Computed values

Crystal & Space group & Functional & Remark & Result & lab value \\
\hline
TaCaO$_{2}$N & Pmc2$_{1}$ & HSE06 & - & lattice constant a 7.783 Å; lattice constant b 5.561 Å; lattice constant c 5.666 Å & - \\
rock salt TiN & Fm-3m & AM05 & - & lattice constant a 4.199 Å & a = 4.235 Å (NaCl type) \\
beta-K2SO4-type Ba$_{2}$SiO$_{4}$ & - & LDA & - & lattice constant a 7.391 Å; lattice constant b 5.677 Å; lattice constant c 10.056 Å & a = 7.513, b = 5.772, c = 10.225 Å (diffraction, on the paper's own axes) \\
Al2W3O12 & Pbcn & revPBE & - & lattice constant a 12.965 Å; lattice constant b 9.239 Å; lattice constant c 9.316 Å & - \\
In & I4/mmm & optB88-vdW & - & lattice constant a 3.313 Å; lattice constant c 5.024 Å & a = 3.253, c = 4.947 Å (In type, tI2, 298 K) \\
grossular (Al$_{2}$Ca$_{3}$Si$_{3}$O$_{12}$) & - & optB86b-vdW & - & lattice constant a 11.881 Å & a = 11.85 Å (garnet, synthetic, anhydrous) \\
AlB2-type UB$_{2}$ & - & r²SCAN0 & - & lattice constant a 3.126 Å; lattice constant c 4.012 Å & a = 3.136, c = 3.988 Å (AlB2 type) \\
AsI$_{3}$ & R-3 & r²SCANh & - & lattice constant a 7.393 Å; lattice constant c 22.077 Å & a = 7.19, c = 21.38 Å (DO5) \\
perovskite KMgF3 & Pm-3m & vdW-DF3-opt2 & - & lattice constant a 3.997 Å & a = 3.973 Å (perovskite) \\
CaAl4O7 & C2/c & vdW-DF3-opt2 & - & lattice constant a 12.859 Å; lattice constant b 8.908 Å; lattice constant c 5.463 Å; cell angle β 106.14 degrees & a = 12.894, b = 8.89, c = 5.449 Å (powder, X-ray diffraction, on the paper's own axes) \\
Mo2S3 & P21/m & revPBE & - & lattice constant a 6.221 Å; lattice constant b 3.219 Å; lattice constant c 8.749 Å; cell angle β 103.08 degrees & - \\
orthorhombic Zn$_{2}$BaAs$_{2}$ & - & r²SCAN & - & lattice constant a 10.032 Å; lattice constant b 4.246 Å; lattice constant c 10.874 Å & a = 10.01, b = 4.246, c = 10.91 Å (diffraction, on the paper's own axes) \\
filled skutterudite Ru$_{4}$PrP$_{12}$ & - & B3LYP & - & lattice constant a 8.159 Å & a = 8.052 Å (filled skutterudite) \\
Nb$_{3}$KO$_{8}$ & Cmcm & r²SCAN & - & lattice constant a 3.798 Å; lattice constant b 21.345 Å; lattice constant c 8.958 Å & a = 3.799, b = 21.16, c = 8.903 Å (diffraction, on the paper's own axes) \\
1T-ZrS$_{2}$ & - & GGA-PBEsol & - & lattice constant a 3.628 Å; lattice constant c 5.886 Å & a = 3.665, c = 5.835 Å \\
LaOs2 & P63/mmc & r²SCAN+rVV10 & - & lattice constant a 5.325 Å; lattice constant c 9.267 Å & a = 5.419, c = 9.083 Å (MgZn2 type (C14)) \\
farringtonite Mg3(PO4)2 & P21/c & r²SCAN & - & lattice constant a 5.085 Å; lattice constant b 8.208 Å; lattice constant c 8.847 Å; cell angle β 120.93 degrees & a = 7.604, b = 8.239, c = 5.079 Å (farringtonite, Mg3(PO4)2-I, 298 K, P21/n setting, powder XRD, on the paper's own axes) \\
carlinite (Tl$_{2}$S) & - & r²SCAN & - & lattice constant a 12.348 Å; lattice constant c 18.781 Å & a = 12.12, c = 18.175 Å (carlinite) \\
PtZr & Cmcm & GGA-PBE & - & lattice constant a 3.451 Å; lattice constant b 10.413 Å; lattice constant c 4.312 Å & - \\
Cs$_{3}$As & P6$_{3}$cm & HSE06 & - & lattice constant a 10.954 Å; lattice constant c 11.300 Å & a = 10.783, c = 11.147 Å (293 K, diffraction) \\
Heusler GaTiCo$_{2}$ & - & rVV10 & - & lattice constant a 5.858 Å & a = 5.85 Å \\
In$_{2}$Eu$_{3}$P$_{4}$ & Pnnm & vdW-DF-cx & - & lattice constant a 6.387 Å; lattice constant b 15.790 Å; lattice constant c 4.269 Å & a = 6.699, b = 16.097, c = 4.271 Å (90 K, diffraction, on the paper's own axes) \\
Ca2InNbO6 & P21/c & revPBE & - & lattice constant a 5.601 Å; lattice constant b 5.803 Å; lattice constant c 9.817 Å; cell angle β 124.87 degrees & - \\
alpha-Ta & - & r²SCAN+rVV10 & - & lattice constant a 3.295 Å & a = 3.306 Å (diffraction) \\
InCsCl$_{3}$ & I4/m & GGA-PBE & - & lattice constant a 17.400 Å; lattice constant c 11.234 Å & - \\
zinc blende SiC & - & vdW-DF2 & - & lattice constant a 4.424 Å & a = 4.348 Å (β (sphalerite), 298 K) \\
KAl3(SO4)2(OH)6 & R-3m & rVV10 & - & lattice constant a 7.048 Å; lattice constant c 17.187 Å & a = 6.982, c = 17.32 Å (alunite) \\
InCsTe$_{2}$ & C2/c & rev-vdW-DF2 & - & lattice constant a 12.413 Å; lattice constant b 12.412 Å; lattice constant c 18.237 Å; cell angle β 99.72 degrees & - \\
KGaSnSe4 & I222 & RPBE & - & lattice constant a 6.616 Å; lattice constant b 9.060 Å; lattice constant c 8.972 Å & - \\
rutile NiF2 & P42/mnm & RPBE & - & lattice constant a 4.809 Å; lattice constant c 3.137 Å & a = 4.651, c = 3.084 Å (diffraction) \\
CdK$_{3}$B$_{5}$O$_{10}$ & P2$_{1}$/c & HSEsol & it relaxed far from the starting structure & lattice constant a 7.530 Å; lattice constant b 19.232 Å; lattice constant c 8.381 Å; cell angle β 118.68 degrees & - \\
α-GeS & - & revTPSS & - & lattice constant a 10.428 Å; lattice constant b 3.668 Å; lattice constant c 4.234 Å & a = 10.494, b = 3.642, c = 4.305 Å (orthorhombic layered, single crystal, 300 K, single-crystal XRD, on the paper's own axes) \\